Within LDA, CoCl2 (Fm-3m) (remark: not the ground state) is found to have a volume per atom of 17 Å³/atom. As measured, CoCl2 (R-3m) has a volume of 21.09 Å³/atom (diffraction).

Within PBEsol, LaBiS (P4/nmm) is found to have a volume per atom of 27 Å³/atom.

Within PET-OMat-S (machine-learned potential), Mo2CrN (P6_3/mmc) is found to have a volume per atom of 13 Å³/atom.

Within HSE06+D3, GeCl4 (C2/c) is found to have a volume per atom of 32 Å³/atom. As measured, GeCl4 (P21/c) has a volume of 29.76 Å³/atom (193 K, diffraction).

ZnS (P3m1) was studied in PET-OMat-S+D3(BJ) (machine-learned potential), where its volume per atom equals 19 Å³/atom. In experiments on ZnS (10-layer polytype, P63mc), the volume is 19.76 Å³/atom (diffraction).

Cr2Ga2SeS5 (Cm) (no spin) was studied in LDA, where its volume per atom equals 17 Å³/atom.

Within PBEsol, Mn2Zn5Ga (Pbam) is found to have a volume per atom of 13 Å³/atom.

Fe5Al3 (Im-3m) (+1% biaxial strain in the (001) plane) was studied in PBEsol, where its volume per atom equals 11 Å³/atom.